First-principles data

| crystal | symmetry | case | method | remark | result | expt. |
|---|---|---|---|---|---|---|
| CaSn | Cmcm | -2% uniaxial strain along [001] | PET-OMat-S (machine-learned potential) | - | energy difference ΔE with respect to the unstrained lattice 2.183 meV atom⁻¹; stress along the uniaxial loading direction (positive for tension) -1.110 GPa | - |
| orthorhombic PtNiSi2 | Pmn21 | -3.6% equibiaxial strain in (010), other strain components zero | PET-OMAD-S (machine-learned potential) | - | energy difference ΔE with respect to the unstrained lattice 46.64 meV atom⁻¹; mean in-plane stress σ∥ (positive = tensile) -17.14 GPa | - |
| rock-salt cesium chloride | - | - | HSE06@PBE | - | computed bandgap energy 6.3 eV | CsCl (Pm-3m): band gap = 8.3 eV |
| rhombohedral HfTi4N5 | R-3m | - | PET-OMAD-S (machine-learned potential) | - | cell volume per atom 10 Å3/atom | - |
| rhombohedral Ga3AlO6 | R3 | +2.4% [1-100] uniaxial strain | DFT-PBEsol | - | energy difference ΔE with respect to the unstrained lattice 4.737 meV atom⁻¹; stress along the uniaxial loading direction (positive for tension) 6.814 GPa | - |
| monoclinic MnSb2S4 | C2/m | (001) in-plane biaxial strain of -0.75% | DFT-r2SCAN | - | magnetic moment 0.7 Bohr magnetons per atom | - |
| rhombohedral ScBiGa2O6 | R3 | - | GW (G0W0 from PBE) | - | computed smallest direct gap 4.306 eV | - |
| tetragonal LaMnAg2 | P4/mmm | - | PET-OMat-S (machine-learned potential) | without LO-TO splitting | highest optical phonon frequency at Γ 155 1/cm | - |
| FeCoB2 | P21/m | - | revTPSS | - | D(E) averaged from about 0.2 eV below to about 0.2 eV above EF 0.589 states/eV per atom; spin polarization P close to the Fermi level -68.10 %; largest atomic spin magnetic moment 1.090 μ_B | - |
| monoclinic Au3Cu5O4 | C2 | - | PBEsol+U+D3(BJ) | - | average electron effective mass 1.61 mₑ | - |
| monoclinic TiMoH | Cm | - | DFT-PBEsol | - | lattice constant a 4.748 Å; cell length b 3.086 Å; c 4.559 Å; volumetric mass density 7.252 g/cm3; ⟨dNN⟩ 1.855 Å; ∠(a, c) of the conventional cell 96.90 degrees | - |
| monoclinic SnPtS4 | C2/m | (001) in-plane biaxial strain of +3% | PET-MAD-S 1.6+D3(BJ) (machine-learned potential) | - | cell volume per atom 22 Å3/atom | - |
| orthorhombic SiGe7 | Amm2 | +1% [010] uniaxial strain | DFT-r2SCAN | - | energy difference ΔE with respect to the unstrained lattice 0.948 meV atom⁻¹; stress along the uniaxial loading direction (positive for tension) 1.360 GPa | - |
| rhombohedral SnSi4C5 | R3m | - | PET-MAD-S 1.6 (machine-learned potential) | - | c44 122.7 GPa | - |
| tetragonal Al2AsSb | P-4m2 | - | PBE+D3 | - | softest optical mode frequency at q = 0 (negative if unstable) 76.90 1/cm | - |
| In7P5As2 | R3m | - | GFN1-xTB (tight binding) | - | cell volume per atom 27 Å3/atom | - |
| spinel-type lithium nickelate | - | - | PET-OMat-S (machine-learned potential) | - | cell volume per atom 9 Å3/atom | - |
| tetragonal Zr2V2GeSi | P4mm | - | DFT-PBE | - | ΔEf -0.7 eV/atom | - |
| hexagonal Ge2SiC | P-6m2 | under 6 GPa pressure | rev-vdW-DF2 | - | lattice constant a 3.744 Å; c 5.433 Å; volumetric mass density 4.666 g/cm3; ⟨dNN⟩ 2.162 Å; minimum distance from Ge to its nearest neighbors 2.162 Å; first-shell Ge bond distance (max.) 2.162 Å | - |
| orthorhombic SZO | Imma | - | vdW-DF-cx | - | computed bandgap energy 3.5 eV | - |
| monoclinic In3AlP3As | Pm | - | DFT-PBE | - | lattice constant a 6.828 Å; cell length b 4.169 Å; c 7.201 Å; volumetric mass density 4.369 g/cm3; ⟨dNN⟩ 2.491 Å; ∠(a, c) of the conventional cell 90.10 degrees | - |
| trigonal GaAlAsSb | P3m1 | - | HSE03 | - | computed bandgap energy 0.0 eV | - |
| trigonal MnFe2 | P-3m1 | (10-10) in-plane biaxial strain of -0.75% | SevenNet-0 (machine-learned potential) | - | cell volume per atom 11 Å3/atom | - |
| hexagonal AlB3N4 | P-6m2 | - | PBE+D3(BJ) | - | lattice constant a 2.706 Å; c 12.89 Å; volumetric mass density 2.345 g/cm3; ⟨dNN⟩ 1.562 Å | - |
| rhombohedral Cs2SnBr3I3 | R3m | (11-20) in-plane biaxial strain of +1% | DFT-r2SCAN | - | cell volume per atom 43 Å3/atom | - |
| orthorhombic Tl6SiGeF14 | Cmmm | under 3 GPa pressure | HSE06@PBE | - | computed smallest direct gap 4.481 eV | - |
| cubic zinc metatitanate | Pm-3m | under 3 GPa pressure | MACE-MPA-0 (machine-learned potential) | - | VRH shear modulus G 49.73 GPa; Hill-averaged Young's modulus 137.5 GPa; c11 337.6 GPa; c12 122.8 GPa; c44 27.98 GPa | - |
| monoclinic TiSnZrSe6 | Cm | - | DFT (LDA) | - | D(E) averaged from about 0.2 eV below to about 0.2 eV above EF 0.246 states/eV per atom | - |
| orthorhombic ScBP2 | Amm2 | - | WC | - | D(E) averaged from about 0.4 eV below to about 0.4 eV above EF 0.220 states/eV per atom | - |
| CaZn3O4 | Pm | - | DFT-PBE | - | average electron effective mass 0.22 mₑ | - |
| trigonal Hf2ZrO6 | P-3m1 | - | DFT-r2SCAN | - | average electron effective mass 1.12 mₑ | - |
| anhydrite (calcium sulphate) | Cmcm | (100) in-plane biaxial strain of +1% | revPBE | doubtful | hole eff. mass (directional harmonic avg.) 3.643 mₑ | - |